First-principles data

Within DFT (PBEsol), wurtzite AlAs (space group P63mc) is found to have a volume per atom of 22.9 Å³/atom. Experiment gives AlAs (F-43m) a volume of 22.67 Å³/atom (diffraction).
Within WC, Cd substituting for Al in A15 Nb3Al (space group Pm-3n) (25% Cd) is found to have a DOS within ~0.4 eV of E<sub>F</sub> of 1.209 states/eV per atom.
Ti replacing vanadium (Ti<sub>V</sub>) in V<sub>3</sub>Ni (space group Pm-3n) (site fraction 1/24) was studied in DFT (PBEsol), where its DOS within ~0.4 eV of E<sub>F</sub> equals 1.286 states/eV per atom.
A neutral Ir antisite on the Nb site (Ir<sub>Nb</sub>) in NbIrNi<sub>4</sub> (space group F-43m) (24-atom simulation cell) was studied in mBEEF, where its DOS within ~0.4 eV of E<sub>F</sub> equals 0.775 states/eV per atom, its electron spin polarization in an energy window around E<sub>F</sub> equals -23.02 %, its M<sub>tot</sub> per cell equals 9.696 μB and its largest local spin magnetic moment μ<sub>spin</sub> equals 0.566 μB.
Within r2SCAN meta-GGA, a neutral Pd vacancy (V<sub>Pd</sub>) in PdAg<sub>5</sub>Sn<sub>2</sub> (space group P3m1) (vs. pure elements, 32 atoms/cell) (remark: doubtful: it includes the strain energy of another functional's geometry) is found to have a defect formation enthalpy ΔH<sub>f</sub> of 0.91 eV.
Within DFT (PBEsol), a neutral Cu vacancy in LaCu2F8 (space group I422) (33-atom cell, from the pure elements) is found to have a defect formation enthalpy ΔH<sub>f</sub> of 5.50 eV.
Within r²SCAN+D3(BJ)-ATM, SrCu<sub>3</sub>Ge<sub>2</sub> (110) (space group C2/m) (slab thickness = 11.6 Å) (remark: doubtful: it includes the strain energy of another functional's geometry) is found to have a surface energy γ of 1.28 J/m².
Within r2SCAN meta-GGA, C substituting for B in Sc3BSn (space group Pm-3m) (25% C) is found to have an a-axis lattice constant of 4.615 Å, an average nearest-neighbor distance at the 6-coordinate dopant site of 2.282 Å and a per-atom volume change ΔV/V<sub>0</sub> of -2.012 %.
Within DFT (PBEsol), Hf<sub>4</sub>AuGaN<sub>2</sub> (11-20) (space group P-6m2) (slab thickness = 8.0 Å) is found to have a surface energy γ of 2.13 J/m².
Within HISS, K<sub>2</sub>SnBr<sub>4</sub> (100) (space group C2/m) (slab thickness = 12.4 Å) is found to have an EA of 3.25 eV.
The (110) surface of V2MoCr (space group Fm-3m) (8.4 Å film) was studied in r²SCAN+rVV10, where its surface energy γ equals 3.25 J/m².
Cu replacing Ga (Cu<sub>Ga</sub>) in Ga<sub>2</sub>S<sub>2</sub>Te (space group I4<sub>1</sub>md) (site fraction 1/16) was studied in r2SCAN meta-GGA, where its calculated largest spacing between adjacent energy levels near the Fermi level equals 2.088 eV and its calculated energy gap between occupied and unoccupied states equals 0.116 eV.
Sc<sub>3</sub>RuPt<sub>2</sub> (10-10) (space group P-3m1) (slab thickness = 15.8 Å) was studied in optB86b-vdW, where its DOS within ~0.2 eV of E<sub>F</sub> equals 0.535 states/eV per atom.
AgSn<sub>4</sub>Se<sub>5</sub> (space group I4/m) was studied in r²SCAN-L, where its DOS within ~0.2 eV of E<sub>F</sub> equals 0.324 states/eV per atom.
Within HSE06 hybrid DFT, HfSn<sub>2</sub>SiO<sub>8</sub> (space group Immm) is found to have an a-axis lattice constant of 6.141 Å, a cell parameter along the b axis of 6.529 Å and a length of lattice vector c of 6.641 Å.
Within rev-vdW-DF2, neutral F in an interstitial position (F<sub>i</sub>) in Li<sub>2</sub>HfBr<sub>6</sub> (space group P-31m) (vs. pure elements, 27 atoms/cell) is found to have a defect formation enthalpy ΔH<sub>f</sub> of -1.36 eV.
Within r2SCAN meta-GGA, Ni<sub>5</sub>AuIn<sub>2</sub> (space group I4/mmm) is found to have a DOS within ~0.4 eV of E<sub>F</sub> of 0.757 states/eV per atom, an electron spin polarization in an energy window around E<sub>F</sub> of -38.30 % and a largest local spin magnetic moment μ<sub>spin</sub> of 0.387 μB.
Within DFT (PBEsol), Zr6Ga2P (space group P-62m) is found to have a volume per atom of 19.4 Å³/atom.
Within DFT (PBEsol), ZrNiSi (space group Imm2) is found to have a bulk modulus B of 169 GPa.
Within r2SCAN meta-GGA, Ti<sub>3</sub>AuAl<sub>2</sub> (space group P4/mmm) is found to have an a-axis lattice constant of 2.843 Å and a length of lattice vector c of 12.04 Å.
Within HSE06 hybrid DFT, Ti replacing Si (Ti<sub>Si</sub>) in B20 NiSi (site fraction 1/16) is found to have a DOS within ~0.4 eV of E<sub>F</sub> of 0.284 states/eV per atom.
Within PBE0, Zr<sub>2</sub>S<sub>3</sub>OI<sub>4</sub> (space group P1) (remark: doubtful: it includes the strain energy of another functional's geometry) is found to have an alloy formation enthalpy from the P-1 parent compounds ZrS<sub>2</sub>I<sub>2</sub> and ZrO<sub>2</sub>I<sub>2</sub> of -29.80 meV atom⁻¹.
HfTiCu<sub>3</sub> (100) (space group P4/nmm) (slab thickness = 4.8 Å) was studied in HSE06 hybrid DFT, where its calculated band gap equals 0.00 eV.
A neutral Ag antisite on the Cu site (Ag<sub>Cu</sub>) in Ba<sub>4</sub>Ag<sub>3</sub>Cu (space group Pmm2) (vs. pure elements, 32 atoms/cell) was studied in HSE06 hybrid DFT (remark: doubtful: it includes the strain energy of another functional's geometry), where its defect formation enthalpy ΔH<sub>f</sub> equals -0.46 eV.